Formula  Space group  System  Functional  Remark  Result  lab value
SnIn2Te4  R-3m  -  LDA (VWN)  -  density of electronic states g(E) within roughly 0.2 eV on either side of the Fermi level 0.297 states/eV per atom  -
CaZr2TeO8  No. 65  under biaxial strain of +3% in the (001) plane  SevenNet-l3i5+D3(BJ) (machine-learned potential)  -  minimum optical phonon frequency ω_min at the Γ point (imaginary modes negative) 93.99 cm^-1  -
AlB2P3  No. 156  +0.75% strain applied along the [0001] axis  OFR2  -  strain energy per atom 0.697 meV per atom; uniaxial stress (tension positive) 2.229 GPa  -
Nb2MnVPt4  Cmmm  -  GGA-PBEsol  -  density of electronic states g(E) within roughly 0.2 eV on either side of the Fermi level 0.668 states/eV per atom; spin polarisation near the Fermi level 11.37 %; modulus of rigidity (Hill average) 129.2 GPa; E_VRH 330.5 GPa; largest on-site spin moment 2.794 μ_B; Poisson's ratio from the Hill-averaged bulk and shear moduli 0.279  -
ordered SrCdSi0.25Ge0.75  No. 107  using the Ca4Cd4SiGe3 cell parameters  GGA-PBEsol  -  minimum optical phonon frequency ω_min at the Γ point (imaginary modes negative) 70.90 cm^-1  -
NaGeO6I  No. 149  -  SevenNet-0 (machine-learned potential)  -  formation energy from the elements -1.09 eV/atom  -
Na2YBiTe4  No. 10  under biaxial strain of +2% in the (100) plane  WC  -  cell volume per atom 32.4 Å³/atom  -
AcAg2BSeS3  No. 1  -  GGA-PBEsol  -  directionally averaged hole effective mass (harmonic mean) 0.382 m0; modulus of rigidity (Hill average) 27.16 GPa; E_VRH 72.68 GPa; max. Γ phonon freq. (computed cell) 647.7 cm^-1; energy relative to the composition-weighted average of AcAg2BS4 and AcAg2BSe4 in their I222 forms 4.019 meV per atom; Poisson's ratio from the Hill-averaged bulk and shear moduli 0.338  -
InGaN2  R-3m  +0.8% biaxial strain in the (10-10) plane  HSE  -  calculated bandgap energy 1.65 eV  In0.5Ga0.5N (alloy, wurtzite, P63mc): band gap 1.75 eV (film, 295 K, optical absorption)
CsLuS2O8  No. 164  -  r2SCAN+D3(BJ)-ATM  doubtful  directionally averaged hole effective mass (harmonic mean) 4.778 m0  -
Ti2GeC  No. 160  -  r²SCAN  -  cell volume per atom 13.3 Å³/atom  -
ordered CoPSe0.25S0.75  No. 146  under biaxial strain of -1.2% in the (10-10) plane  r²SCAN  -  static k value 21.3  -
PbB2GeO6  No. 148  -  r2SCAN+rVV10  -  cell volume per atom 10.9 Å³/atom  -
ordered Hg0.25Zn0.75Se0.5Te0.5  No. 160  +2% strain applied along the [1-100] axis  HSE  -  cell volume per atom 27.8 Å³/atom  -
WAl5  No. 155  uniaxial strain ∥ [1-100]: +3.6%, transverse dimensions constant  OFR2  -  density of electronic states g(E) within roughly 0.2 eV on either side of the Fermi level 0.259 states/eV per atom; strain energy per atom 12.12 meV per atom; uniaxial stress (tension positive) 7.080 GPa  -
Er2CuAu  Fm-3m  -  GGA-PBEsol  without LO-TO splitting  highest Γ-point phonon frequency 117 cm^-1  -